At the DFT-r2SCAN level, monoclinic Al<sub>5</sub>NbTi<sub>6</sub> [P2/m, #10] (+4.5% shear strain between [100] and [010]) shows a mean NN distance of 2.736 angstrom, a shortest center-to-vertex distance in the Al coordination polyhedron of 2.729 angstrom and a maximum first-shell Al–neighbour separation r<sub>max</sub> of 3.027 angstrom.
In experiments on Zr0.5Ti0.5Se2 (P2/m), the volume is 23.13 Å³/atom (diffraction). At the DFT-PBEsol level, monoclinic ordered Zr<sub>0.5</sub>Ti<sub>0.5</sub>Se<sub>2</sub> [C2/m, #12] shows a cell volume per atom of 23 Å³ per atom.
According to r2SCAN+D3(BJ), NbSiSe [P4/nmm] (-0.8% biaxial strain in the (001) plane) has a unit-cell edge length a of 3.391 angstrom, a lattice constant c of 9.399 angstrom, a crystallographic density D<sub>x</sub> of 6.145 g cm⁻³, a mean NN distance of 2.571 angstrom, a shortest center-to-vertex distance in the Se coordination polyhedron of 2.696 angstrom and a maximum first-shell Se–neighbour separation r<sub>max</sub> of 2.696 angstrom.
Experimentally, unstrained Fe3Ga (Fm-3m) has an ordered moment of 1.7 μB (for Fe). According to DFT (LDA), D019 Fe<sub>3</sub>Ga [P6<sub>3</sub>/mmc, #194] (+2% uniaxial strain along [0001], other dimensions held) has a density of states within about 0.2 eV of the Fermi energy of 0.851 states/eV per atom, a spin polarisation in the vicinity of the Fermi level of 19.10 %, a largest atomic spin magnetic moment of 2.048 Bohr magnetons, a strain energy of 4.488 meV atom⁻¹ and a uniaxial normal stress (compression negative) of 6.859 GPa.
According to PBEsol+SOC, trigonal CoCu<sub>5</sub>Ru<sub>2</sub> [P3m1, #156] has a magnetic moment of 0.2 μB per atom.
At the TPSS level, inverse perovskite InNSc<sub>3</sub> (+1.5% uniaxial strain along [001]) shows a reflectivity at 589 nm of 50.73 %, a real part of the complex refractive index at 589 nm of 4.029, a 589 nm extinction coefficient of 2.723, a real part of the complex refractive index at 193 nm of 1.123 and a 193 nm extinction coefficient of 1.995.
According to HSEsol, Sb4SSeTe4 [Cm] has a calculated smallest direct gap of 0.671 eV.
When GeNi2O4 (Fd-3m) is measured, the longitudinal speed of sound is 7.14 km/s (spinel, polycrystal) and the transverse speed of sound is 3.93 km/s (spinel, polycrystal). At the DFT-PBEsol level, cubic GeNi<sub>2</sub>O<sub>4</sub> [Fd-3m, #227] shows a Poisson's ratio (Voigt–Reuss–Hill average) of 0.338, a polycrystalline P-wave velocity of 7.077 km s⁻¹, a speed of sound (shear waves, polycrystal) of 3.501 km s⁻¹ and a θ<sub>D</sub> from elastic constants of 545.9 K.
At the DFT-HSE06 level, rhombohedral C<sub>3</sub>OV<sub>4</sub> [R-3m, #166] shows a calculated electronic band gap of 0.0 eV.
According to r2SCAN-L, Pu2Pt2Ga [P4/mbm] (remark: not the ground state) has a density of states within about 0.2 eV of the Fermi energy of 1.540 states/eV per atom, a spin polarisation in the vicinity of the Fermi level of 60.99 % and a largest atomic spin magnetic moment of 4.933 Bohr magnetons.
At the AM05 level, CuAg3Hg2Si2S8 [P1] (at 1 GPa) shows a calculated electronic band gap of 0.8 eV.
At the SevenNet-l3i5 (machine-learned potential) level, hexagonal Fe<sub>6</sub>GaSi [P-6m2, #187] shows a Voigt–Reuss–Hill shear modulus of 53.81 GPa, a Young's modulus E in the Hill approximation of 141.8 GPa, an elastic stiffness c11 of 212.1 GPa, an elastic stiffness c12 of 118.5 GPa, an elastic stiffness c13 of 63.77 GPa and an elastic stiffness c33 of 250.4 GPa.
At the WC level, delafossite AgAlO<sub>2</sub> [R-3m, #166] (+0.75% uniaxial strain along [11-20]) shows a calculated smallest direct gap of 2.914 eV.
At the PET-OMAD-S (machine-learned potential) level, GeSc2Se2Te2 [R-3m] shows a cell volume per atom of 27 Å³ per atom.
According to DFT-r2SCAN, trigonal ordered Sn<sub>0.5</sub>Ge<sub>1.5</sub>C [P3m1, #156] has a heat of formation of 0.6 eV/atom.
At the DFT-HSE06 level, orthorhombic HgPbSe<sub>2</sub> [Pmc2<sub>1</sub>, #26] shows a heat of formation of -0.4 eV/atom.